DFT results

DFT-r2SCAN predicts that AgPtMnF6 (space group Cc) has a highest spin moment of any atom of 4.490 μB. PBE+U predicts that CrNb2O7 (space group Cm) has a highest spin moment of any atom of 2.770 μB. DFT-PBEsol gives Li2MnSnS4 (space group I-42m) a highest spin moment of any atom of 4.051 μB. vdW-DF-cx gives tetragonal BiMnNa (space group P4/nmm, #129) a highest spin moment of any atom of 4.161 μB. When it is measured, the ordered moment is 4.58 μB (PbFCl type, for Mn, extrapolated to 0 K). DFT-r2SCAN predicts that double perovskite Ca2MnO6Re (space group P2_1/c, #14) has a highest spin moment of any atom of 4.370 μB. Measurements on it find an ordered moment of 4.35 μB (for Mn, at 2 K, by neutron diffraction, on a powder). DFT-r2SCAN gives tetragonal F6K2NiZn (space group P4/mmm, #123) a highest spin moment of any atom of 1.740 μB. DFT-PBE predicts that hexagonal cesium cobalt trichloride (space group P6_3/mmc, #194) (remark: doubtful) has a highest spin moment of any atom of 2.479 μB. As measured, it has an ordered moment of 3.11 μB (for Co, extrapolated to 0 K, by neutron diffraction, on a single crystal). DFT-r2SCAN gives RbPdCoF5 (space group Imma) a highest spin moment of any atom of 2.620 μB. DFT-PBE predicts that tetragonal FePTa4 (space group P4/mcc, #124) has a highest spin moment of any atom of 0.000 μB. HSEsol gives trigonal CrNiSe2 (space group P-3m1, #164) (+1.6% [1-100] uniaxial strain, lateral dimensions fixed) a highest spin moment of any atom of 3.224 μB. HSEsol gives tetragonal CoCsF4Li (space group P4/mmm, #123) (remark: not the ground state) a highest spin moment of any atom of 2.631 μB. PBE+U gives orthorhombic EuGe2Ru (space group Pnma, #62) a highest spin moment of any atom of 6.700 μB. DFT-PBE gives Ni2SiO4 (space group Fd-3m) a highest spin moment of any atom of 1.571 μB. When Ni2SiO4 (Pnma) is measured, the ordered moment is 2.08 μB (for Ni, the larger of two sites' moments, at 2 K, by neutron diffraction, on a powder). PBE+U predicts that rhombohedral CaCr2O8P2 (space group R-3, #148) has a highest spin moment of any atom of 3.790 μB. DFT-PBE predicts that hexagonal AlB5Cr2Ta3 (space group P6_3/mmc, #194) has a highest spin moment of any atom of 0.000 μB. DFT-PBE predicts that Ba4Cd3Mn2As6 (space group Cmcm) has a highest spin moment of any atom of 4.000 μB. DFT-PBEsol gives AgMnO2 (space group Cmcm) (+1% biaxial strain in the (001) plane) a highest spin moment of any atom of 3.617 μB, a strain energy per atom of 1.114 meV per atom and a direction-averaged in-plane stress σip (positive for tension) of 1.880 GPa. DFT-PBE predicts that Fe4MnC2As (space group I4/mcm) has a highest spin moment of any atom of 1.850 μB. DFT-r2SCAN gives CoNi2OF4 (space group Cmc21) a highest spin moment of any atom of 2.730 μB. DFT (LDA) predicts that monoclinic MnO3Zn2 (space group Cm, #8) (constrained to the CoZn2O3 lattice) has a highest spin moment of any atom of 4.192 μB. PBE+U predicts that orthorhombic Ba5O15Ti4V (space group Cmmm, #65) has a highest spin moment of any atom of 1.100 μB. DFT-r2SCAN predicts that tetragonal Ag2F9K3Mn (space group P4/mmm, #123) has a highest spin moment of any atom of 4.290 μB. DFT-PBE predicts that spinel zinc thiochromite (space group Fd-3m, #227) has a highest spin moment of any atom of 3.059 μB. DFT-r2SCAN gives Cd2Mn2Ta2O9 (space group P-3c1) a highest spin moment of any atom of 4.550 μB.